First-principles data

Formula & Space group & Case & Functional & Remark & Result & observed \\
\hline
V$_{2}$MoRu$_{3}$ & P4/mmm & (101) surface plane, 11.1 Å film & SOGGA & - & magnetic moment 0.1 μB/atom & - \\
Sn$_{2}$Se$_{3}$Te & Pm & freestanding sheet, 2 layers & optB88-vdW & - & density of states within about 0.2 eV of the Fermi level 0.116 states/eV per atom & - \\
Nb$_{8}$Ni$_{3}$Pt & C2/m & - & MACE-MPA-0 (machine-learned potential) & - & formation energy -0.2 eV/atom & - \\
AgBi$_{2}$F$_{8}$ & C2/m & - & SevenNet-0 (machine-learned potential) & - & volume 15 Å³/atom & - \\
Y$_{2}$Ir$_{3}$Si$_{5}$ & C2/c & substitutional Zn on the Si site (Zn$_{\mathrm{Si}}$) (site 3 of 3), 1 in 20 & SevenNet-0 (machine-learned potential) & - & substitution energy 1.0 eV & - \\
BaAl2Ti2O8 & P-3 & (10-11) surface, 4.1 Å film & r2SCAN+D3(BJ) & - & electron affinity 2.0 eV & - \\
Fe$_{5}$B$_{2}$ & Cmmm & (100) surface plane, 4.3 Å film & HSE & - & density of states within about 0.2 eV of the Fermi level 0.176 states/eV per atom; spin polarisation near the Fermi level -3.75 %; largest spin moment on one atom 3.265 μB & - \\
HfZr6C2N5 & Imm2 & O substituting for C (next to 2 Hf and 4 Zr), 1 in 4 & GGA-PBEsol & - & substitution energy -3.2 eV & - \\
CuAlSe2 & P42/m & - & GGA-PBEsol & - & computed widest gap near the Fermi level 2.160 eV; computed gap between filled and empty levels 2.160 eV & CuAlSe2 (I-42d): band gap = 2.67 eV (295 K) \\
In$_{2}$GeSTe$_{2}$ & I4mm & (100) surface plane, 8.4 Å film & HSEsol & doubtful: this k-mesh is coarse for a metal & electron affinity 4.4 eV & - \\
Ca$_{3}$Ga$_{4}$Al$_{2}$ & C2/m & neutral interstitial O atom (O$_{\mathrm{i}}$), 27-atom cell & LDA & - & density of states within about 0.4 eV of the Fermi level 0.318 states/eV per atom & - \\
In$_{3}$NP$_{2}$ & I$\bar{4}$m2 & substitutional O on the P site (O$_{\mathrm{P}}$), 1 in 10 & GGA-PBEsol & - & computed gap between filled and empty levels 0.000 eV & - \\
Cd$_{2}$SeTe & I$\bar{4}$2d & (110) surface plane, 6.7 Å film & GGA-PBEsol & - & computed smallest direct gap 1.441 eV & - \\
ZrTi$_{2}$Ni$_{4}$Ge$_{4}$ & Imm2 & - & GGA-PBEsol & - & density of states within about 0.4 eV of the Fermi level 0.545 states/eV per atom; energy of mixing from Zr3Ni4Ge4 and Ti3Ni4Ge4 in the Immm structure 13.94 meV/atom & - \\
La$_{3}$Co$_{3}$Bi & P6$_{3}$/m & (0001) surface plane, 10.6 Å film & SevenNet-l3i5 (machine-learned potential) & - & surface energy 0.7 J/m2 & - \\
HfZrTi$_{2}$Te$_{6}$ & Pm & - & r²SCAN & - & density 6.927 g/cm³; mean distance to the nearest neighbour 2.808 Å; lattice constant a 7.180 Å; lattice constant b 3.958 Å; lattice constant c 9.866 Å; β of the conventional cell 104.8 ° & - \\